Task: estimate the r2SCAN+D4 result for orthorhombic C₃H₉O₃NS (P2₁2₁2₁, #19).
Answer: shear modulus 8 GPa and Young's modulus 21 GPa

Q: What does PBEsol give for cubic Ti₆AuIn (Pm3̄, #200)?
A: The shear modulus is 70 GPa and the Young's modulus is 179 GPa.

Q: What does r2SCAN give for Co2InGe (Fm-3m)?
A: The shear modulus is 16 GPa and the Young's modulus is 47 GPa.

Q: What does LDA give for full-Heusler ScAu₂Al?
A: The shear modulus is 24 GPa and the Young's modulus is 68 GPa.

Task: estimate the r2SCAN result for monoclinic ordered BeGe₀.₅Si₀.₅N₂ (Pc, #7).
Answer: shear modulus 171 GPa and Young's modulus 409 GPa

Q: What does r2SCAN give for cubic double perovskite strontium magnesium molybdenum oxide (no spin)?
A: The shear modulus is 91.8 GPa and the Young's modulus is 228 GPa.

Q: What does r2SCAN+U give for triclinic Er₂Cu(SO₄)₂(SeO₃)₂ (P1̄, #2)?
A: The shear modulus is 32 GPa and the Young's modulus is 78 GPa.

Q: What does r2SCAN give for Sr2RhNbO6 (R-3)?
A: The shear modulus is 53 GPa and the Young's modulus is 146 GPa.

Q: What does r2SCAN give for Ca3Ag4Al7 (C2/m)?
A: The shear modulus is 36 GPa and the Young's modulus is 92 GPa.

Q: What does r2SCAN+rVV10 give for monoclinic SbAs₃Te₆ (Cm, #8)?
A: The shear modulus is 17 GPa and the Young's modulus is 42 GPa.

Task: estimate the r2SCAN+rVV10 result for cubic Sc₄C₃ (I4̄3d, #220).
Answer: shear modulus 74 GPa and Young's modulus 185 GPa

Task: estimate the r2SCAN result for TaV₂ Laves phase (Fd3̄m, #227).
Answer: shear modulus 32 GPa and Young's modulus 91 GPa
Measurements on it find a shear modulus of 47.8 GPa (10 K, resonant ultrasound spectroscopy). Measurements on TaV2 (alloy, Im-3m) find a Young's modulus of 143.8 GPa (295 K, resonant ultrasound spectroscopy).

Q: What does r2SCAN give for triclinic Ba₂V₂O₇ (barium divanadate) (P1̄, #2)?
A: The shear modulus is 21 GPa and the Young's modulus is 56 GPa.

Task: estimate the r2SCAN result for LiNbO3-type zinc tin trioxide (R3c, #161).
Answer: shear modulus 84 GPa and Young's modulus 221 GPa

Task: estimate the r2SCAN result for Ni3B (Pnma).
Answer: shear modulus 90 GPa and Young's modulus 241 GPa

Task: estimate the r2SCAN result for hexagonal Y₂O₂(CN₂) (yttrium oxide carbodiimide) (P6₃/mmc, #194).
Answer: shear modulus 28 GPa and Young's modulus 78 GPa

Task: estimate the r2SCAN result for monoclinic Sr(OH)F (strontium hydroxide fluoride) (P2₁/m, #11).
Answer: shear modulus 25 GPa and Young's modulus 64 GPa

Q: What does r2SCAN give for Na4SnS4 (P-421c)?
A: The shear modulus is 12 GPa and the Young's modulus is 31 GPa.

Task: estimate the r2SCAN result for Ag3ZrTe4 (P-43m).
Answer: shear modulus 4 GPa and Young's modulus 10 GPa

Q: What does r2SCAN give for hexagonal Zr₅ZnPb₃ (P6₃/mcm, #193)?
A: The shear modulus is 68 GPa and the Young's modulus is 170 GPa.

Task: estimate the r2SCAN result for tetragonal NaLaO₂ (sodium lanthanum oxide) (I4₁/amd, #141).
Answer: shear modulus 36 GPa and Young's modulus 94 GPa

Q: What does r2SCAN give for trigonal Mn₅Co₆Ga (P3̄m1, #164)?
A: The shear modulus is 105 GPa and the Young's modulus is 265 GPa.

Q: What does r2SCAN+rVV10 give for orthorhombic Ca₅Ga₂Sb₆ (Pbam, #55)?
A: The shear modulus is 27.1 GPa and the Young's modulus is 67 GPa.
When Ca5Ga2Sb6 (Pbam) is measured, the shear modulus is 23.5 GPa (speed of sound).

Q: What does r2SCAN+rVV10 give for Ag2Zn(CO3)2 (R-3)?
A: The shear modulus is 22 GPa and the Young's modulus is 61 GPa.